## TaWReS6 (Cm)
optB88-vdW results
calculated direct gap Eg,dir: 1.042 eV

## Si6Ge5C (P31m)
DFT-PBEsol results
polycrystalline transverse sound velocity: 4.023 km s⁻¹
Debye temperature derived from elastic moduli: 496.5 K

## C8 Mo1 Si6 W1 (No. 38)
DFT-r2SCAN results
remark: doubtful: the cells may be in different spin or electronic states, so their differences needn't come from the stated change
atomic volume: 11.2 Å³ per atom

## Al2 Ca6 O1 (No. 12)
BEEF-vdW results
D(E) averaged from about 0.4 eV below to about 0.4 eV above EF: 0.724 states/eV per atom

## wolframite-type InVO4 (P2/c), Cu substituting for V, 1 in 4
PBE0 results
remark: doubtful
calculated maximum gap around the Fermi energy: 2.210 eV

## Li2 O3 Zr1 (No. 65)
mTASK results
calculated energy gap: 5.15 eV
measured: Li2 O3 Zr1 (C2/c): smallest direct gap = 5.5 eV (powder, UV-vis diffuse reflectance)

## Au4 Cu2 Li2 Zn1 (No. 12)
DFT-r2SCAN results
atomic volume: 14.8 Å³ per atom

## orthorhombic perovskite SrSnO3 (No. 62), (001)-oriented surface, thickness t = 5.7 Å
DFT-HSE06 results
calculated energy gap: 3.54 eV
measured: bulk SrSnO3 (Pnma): band gap = 3.93 eV

## TaCo4Al3 (I4/mmm), (100) surface, 6.1 Å film
HSE12 results
D(E) averaged from about 0.2 eV below to about 0.2 eV above EF: 0.259 states/eV per atom
spin polarization near the Fermi level: 26.81 %
largest local magnetic moment (spin contribution): 1.682 Bohr magnetons

## Ca2 Co1 Cu1 N2 (No. 47)
DFT-r2SCAN results
largest local magnetic moment (spin contribution): 1.445 Bohr magnetons

## Ca1 Cu4 Ni1 (No. 187), neutral native Ca interstitial (Ca_i), supercell size: 36 atoms
DFT-PBEsol results
D(E) averaged from about 0.4 eV below to about 0.4 eV above EF: 0.408 states/eV per atom

## Ge6 Hf2 Ta1 (No. 21), (001)-oriented surface, thickness t = 20.7 Å
DFT-r2SCAN results
D(E) averaged from about 0.2 eV below to about 0.2 eV above EF: 0.364 states/eV per atom

## As3 La8 N1 P3 (No. 166), neutral vacancy on the La sublattice (VLa) (5-fold site), 30 atoms per supercell, pure elements as reference
r2SCAN+SOC results
remark: doubtful: it includes the strain energy of another functional's geometry
defect formation enthalpy ΔHf: 3.27 eV

## In3GaP4 (Pm-3m)
DFT-r2SCAN results
ΔHf: -0.05 eV per atom

## Bi1 La1 O2 Te1 (No. 107)
HSE03 results
calculated energy gap: 1.25 eV

## Cu14 In1 Zn1 (No. 123), neutral vacancy on the Cu sublattice (VCu) (site 5 of 5), supercell size: 32 atoms
DFT-HSE06 results
D(E) averaged from about 0.4 eV below to about 0.4 eV above EF: 0.231 states/eV per atom

## As1 La2 Pt1 (No. 63), (010)-oriented surface, thickness t = 11.8 Å
WC results
remark: doubtful: it includes the strain energy of another functional's geometry
surface energy σ: 0.68 J/m2

## Cl2 I2 Mg1 Rb2 (No. 139)
r2SCAN+rVV10 results
atomic volume: 33.0 Å³ per atom

## Li3AgPb4Te4F4 (I-42m)
PET-MAD-S 1.6 (machine-learned potential) results
atomic volume: 22.3 Å³ per atom

## Se1 Te5 Zn6 (No. 6), neutral vacancy on the Zn sublattice (VZn) (site 1 of 6), 24 atoms per supercell, pure elements as reference
DFT-r2SCAN results
defect formation enthalpy ΔHf: 2.71 eV

## Ag1 Ga1 Te2 (No. 14)
r2SCAN-L results
remark: doubtful: it includes the strain energy of another functional's geometry
ΔHf: -0.27 eV per atom
measured: Ag1 Ga1 Te2 (I-42d): formation enthalpy = -140.2 kJ/mol

## Cs1 Ga1 Se2 (No. 15), (100)-oriented surface, thickness t = 10.5 Å
vdW-DF3-opt2 results
electron affinity χ: 3.06 eV

## YScIn2N4 (P4mm), (110) surface, 11.7 Å film
DFT-HSE06 results
electron affinity χ: 2.59 eV

## Mg5 Rh6 Sn1 (No. 12), neutral vacancy on the Rh sublattice (VRh) (next to 6 Mg and 2 Sn), 36 atoms per supercell, pure elements as reference
rev-vdW-DF2 results
remark: doubtful: it includes the strain energy of another functional's geometry
defect formation enthalpy ΔHf: 0.87 eV

## Ca1 Rh5 Y4 (No. 123), (101)-oriented surface, thickness t = 10.0 Å
DFT-r2SCAN results
mean nearest-neighbour distance: 2.751 angstrom
height difference between the highest and lowest nuclei in the film: 9.055 angstrom
min. internuclear distance: 2.625 angstrom

## B2 La2 N2 Ni1 Rh1 (No. 115)
DFT-r2SCAN results
D(E) averaged from about 0.4 eV below to about 0.4 eV above EF: 0.281 states/eV per atom

## C1 O1 Ti2 (No. 141), N substituting for C (NC), 1 out of 8
DFT-r2SCAN results
a-axis length: 4.271 angstrom
unit-cell parameter c: 8.712 angstrom
doped-site bond distance d_avg, averaged over the 6 nearest neighbours: 2.126 angstrom
per-atom volume change ΔV/V0: -0.325 %

## Fe2 Pd1 Ti3 (No. 123)
TM results
remark: doubtful: it includes the strain energy of another functional's geometry
ΔHf: -0.43 eV per atom

## Bi4 Sb1 Sc1 Te9 (No. 8)
DFT (LDA) results
conduction-band effective mass: 0.22 mₑ

## Al2 C1 V3 (No. 213), Cd substituting for Al (Cd_Al), 1 out of 8
revTPSS results
remark: doubtful: it includes the strain energy of another functional's geometry
substitution energy: 1.25 eV

## Ba2 Ga7 Sn1 (No. 115)
DFT-PBEsol results
remark: doubtful
D(E) averaged from about 0.4 eV below to about 0.4 eV above EF: 0.308 states/eV per atom

## Hf4 Rh3 Zn1 (No. 139)
DFT-PBEsol results
bulk modulus B0: 154 GPa